Simulation summary

formula & space group & method & remark & result & lab value \\
\hline
Ru2TbSi2 & I4/mmm & r2SCAN meta-GGA & - & density 8.36 g/cm³; energy above competing phases -176 meV/atom; states at Fermi level 0.42 per eV per atom & - \\
(0001)-oriented Al3CuO6 surface & R3 & r2SCAN+U & - & surface energy 1.57 J/m² & - \\
AlSc2Cu3O6 & R-3c & r2SCAN meta-GGA & - & volume 11.7 Å³ per atom & - \\
CsCa3O & Cmcm & r2SCAN meta-GGA & the magnetic order is undecided & net magnetic moment 0.00 μB per atom & - \\
pašavaite (Pb2Pd3Te2) & - & r2SCAN+rVV10 & - & bulk modulus 48 GPa & - \\
InLaN2 & R-3m & r2SCAN meta-GGA & - & net magnetic moment 0.00 μB per atom & - \\
neodymium oxysulphide & P-3m1 & r2SCAN meta-GGA & - & volume 18.7 Å³ per atom & volume 18.31 Å³/atom (diffraction) \\
(112)-oriented CuTiSi surface & Pnma & r2SCAN meta-GGA & - & work function 4.52 eV & - \\
calcite calcium carbonate & - & HSE06 hybrid DFT & - & net magnetic moment 0.00 μB per atom & - \\
SnSiF6 & R-3m & TASK & - & calculated band gap 6.97 eV & - \\
zinc metaborate & I-4 & DD-r2SCANH with spin-orbit coupling & - & calculated band gap 8.84 eV & - \\
MgBa4TeO8 & Cmmm & r2SCAN+rVV10 & - & bulk modulus 99 GPa & - \\